crystal, symmetry, system, lab value, method, remark, result
BaZrO3, P4mm, at 8 GPa, BaZrO3 (Pm-3m) at ambient pressure: volume = 14.73 Å³/atom (diffraction), PBEsol, -, volume per atom 14.1 Å3/atom
SnNbS4, -, isolated sheet, -, LDA, -, WF 5.86 eV
tetragonal Mn2Sb, P4/nmm, -, volume = 18.17 Å³/atom (diffraction), PBE, -, volume per atom 16.4 Å3/atom
VSnGe2, Pmm2, -, -, MACE-MPA-0 (machine-learned potential), -, formation energy 0.42 eV atom⁻¹
TaNbP2, P-6, -, -, PET-OMat-S (machine-learned potential), -, Hill-averaged shear modulus G_H 27.23 GPa; Young's modulus E in the Hill approximation 76.73 GPa; elastic constant C11 162.6 GPa; elastic constant C12 147.0 GPa; elastic constant C13 110.8 GPa; elastic constant C33 200.7 GPa
HfTi3Si3Ge, Pm, +1% uniaxial strain along [001], -, rev-vdW-DF2, -, computed band gap 0.00 eV
WMoSSe3, P3m1, -, -, GFN1-xTB (tight binding), doubtful: it relaxed to a cell whose proportions differ from the given one's by over 8%, computed E_g (direct) 0.941 eV
Li2ZrF6, P-31m, -, volume = 11.09 Å³/atom (diffraction), LDA, -, volume per atom 10.4 Å3/atom
ordered In0.25Ga0.75N, P3m1, uniaxial strain ∥ [0001]: -2.4%, -, PBE, -, effective mass of electrons 0.11 mₑ
LuBa2Cu3O6, P4/mmm, +0.8% uniaxial strain along [001], -, SCAN, doubtful, density of states within about 0.4 eV of the Fermi energy 0.225 states/eV per atom
monoclinic ZrO2, P21/c, "+1.6% (010) biaxial strain, out-of-plane dimension fixed", -, MACE-MPA-0 (machine-learned potential), -, energy difference ΔE with respect to the unstrained lattice 7.750 meV per atom; mean in-plane stress σ_∥ (positive = tensile) 6.143 GPa
Al2Mo3Nb3, Pmm2, -, -, r2SCAN, -, d_max from Al to its first coordination shell 2.851 Å